Crystal & Symmetry & Case & Theory & Remark & Result & measured \\
\hline
HfZrWMo3 & R3m & - & PET-OMat-S (machine-learned potential) & - & elastic stiffness constant C44 56.55 GPa & - \\
TaZrTe4 & P2/m & on the lattice of TaPtTe4 & PBE & - & D(E) averaged from about 0.2 eV below to about 0.2 eV above EF 0.574 states/eV per atom & - \\
Mn2Sb2O5 & P-3m1 & at 4.5 GPa & optB88-vdW & - & net magnetization 1.1 μ_B/atom & - \\
ZnCdGaAl3O8 & R3m & -1.5% biaxial strain in the (0001) plane & r²SCAN & - & me* 0.33 m0 & - \\
Cd3Zn3S5Se & Cm & -0.5% biaxial strain in the (001) plane & PBEsol & - & longest Se–neighbour distance in the first coordination sphere 2.587 angstrom; perpendicular strain ε⊥ along the (001) normal 0.489 % & - \\
rock-salt SnSe & - & - & r²SCAN & - & bulk elastic modulus 54 GPa & SnSe (Pnma): bulk modulus 31 GPa (isothermal) \\
TiO2-II & Pbcn & -1% uniaxial strain along [010] & Buckingham (force field) & - & volume per atom 10 Å³/atom & unstrained TiO2 (P42/mnm): volume 10.41 Å³/atom (diffraction) \\
TiTa2NbO8 & C2/m & on the lattice of TiV2NbO8 & PBE & - & D(E) averaged from about 0.4 eV below to about 0.4 eV above EF 0.539 states/eV per atom & - \\
As2S3 & - & ultrathin sheet, +1% uniaxial strain in its plane, at right angles to a shortest lattice vector & PBEsol & - & frequency of the lowest Γ-point optical mode (negative values denote imaginary frequencies) 34.98 cm^-1 & - \\
WPdGe & P-62m & - & PET-OMAD-S (machine-learned potential) & - & frequency of the lowest Γ-point optical mode (negative values denote imaginary frequencies) 101.8 cm^-1 & - \\
Mg17La2 & P63/mmc & - & PET-MAD-S 1.6 (machine-learned potential) & - & volume per atom 24 Å³/atom & volume 25.05 Å³/atom (diffraction) \\
LiCrPBr & P3m1 & - & rSCAN & - & highest spin moment of any atom 2.995 Bohr magnetons & - \\
tsumoite (BiTe) & - & - & PBE+D3(BJ) & - & formation energy per atom -0.2 eV atom⁻¹ & formation enthalpy -34 kJ/mol (298 K, EMF of concentration cells) \\
RuNiGe4 & R-3m & +2% biaxial strain in the (11-20) plane & r²SCAN & - & computed energy band gap 0.0 eV & - \\
antifluorite K2S & - & - & PBE & - & frequency of the lowest Γ-point optical mode (negative values denote imaginary frequencies) 125.6 cm^-1; direction-averaged optical dielectric constant 3.098 & - \\
Sr2PbTiO6 & I4/m & - & PBEsol & - & frequency of the lowest Γ-point optical mode (negative values denote imaginary frequencies) -75.54 cm^-1; direction-averaged optical dielectric constant 5.818; zero-frequency electronic refractive index (directional average) 2.412 & - \\
wurtzite AlSb & P63mc & - & GW (G0W0 from PBE) & - & computed energy band gap 1.7 eV & AlSb (phase not stated): band gap 1.6 eV (indirect, conduction minimum at X) \\
Na4CdTl3 & P-4m2 & - & PBE+D3(BJ) & doubtful & D(E) averaged from about 0.2 eV below to about 0.2 eV above EF 0.283 states/eV per atom & - \\
cubic perovskite LiWO3 & Pm-3m & - & LDA & doubtful & D(E) averaged from about 0.2 eV below to about 0.2 eV above EF 0.186 states/eV per atom & - \\
Sc2InAl3Cu3O12 & Cm & - & PBEsol & - & D(E) averaged from about 0.4 eV below to about 0.4 eV above EF 0.343 states/eV per atom; spin polarisation of the electronic states near the Fermi level -54.43 %; highest spin moment of any atom 0.583 Bohr magnetons & - \\
WMoSeS2Te & - & sheet & rSCAN & doubtful & EA 4.6 eV & - \\
Zr2NiAuIn & Cmmm & - & revPBE & - & D(E) averaged from about 0.2 eV below to about 0.2 eV above EF 0.625 states/eV per atom & - \\
In2GaAlO6 & R3 & +2.4% uniaxial strain along [1-100] & PBE & doubtful & directional harmonic mean hole mass ⟨1/mh*⟩⁻¹ 2.764 m0 & - \\
ordered W0.75Mo0.25 & R-3m & +2% biaxial strain in the (0001) plane & PBE & - & volume per atom 16 Å³/atom & - \\
HfSSe & P3m1 & - & GW (G0W0 from PBE) & - & computed energy band gap 1.3 eV & - \\
YAl3B2N6 & P3m1 & - & PET-MAD-S 1.6 (machine-learned potential) & doubtful: it relaxed to a cell whose proportions differ from the given one's by over 8% & elastic stiffness constant C11 393.2 GPa; elastic stiffness constant C12 85.44 GPa; elastic stiffness constant C13 21.34 GPa; elastic stiffness constant C33 -52.75 GPa; elastic stiffness constant C44 4.26 GPa & - \\
HgZn4S5 & R3m & +1.2% shear strain between [0001] and [11-20] & PBEsol & - & me* 0.13 m0 & - \\
MnZn & Pm-3m & - & HSEsol & - & net magnetization 1.9 μ_B/atom & - \\
TiSn2Se6 & - & ultrathin sheet, -3% uniaxial strain along a shortest lattice vector & HSE06 & doubtful: the result may owe much to the strain of another method's geometry & computed energy band gap 0.0 eV & - \\
ordered PbS0.6Te0.4 & I-4m2 & - & PBE & doubtful & me* 0.66 m0 & - \\
MnFe & P4/mmm & -1.5% biaxial strain in the (100) plane & PET-OMat-S (machine-learned potential) & - & E_strained − E_unstrained 5.367 meV atom⁻¹; mean in-plane stress σ∥ (positive = tensile) -5.293 GPa & - \\
CuInP2Se6 & - & ultrathin sheet, -2% uniaxial strain along a shortest lattice vector & PBEsol & doubtful: the cell may not be fully relaxed & ⟨dNN⟩ 2.294 angstrom; thickness between the outermost atoms 3.398 angstrom; smallest first-neighbour distance of selenium 2.197 angstrom; longest Se–neighbour distance in the first coordination sphere 2.206 angstrom; transverse in-plane strain ε_trans 0.761 % & - \\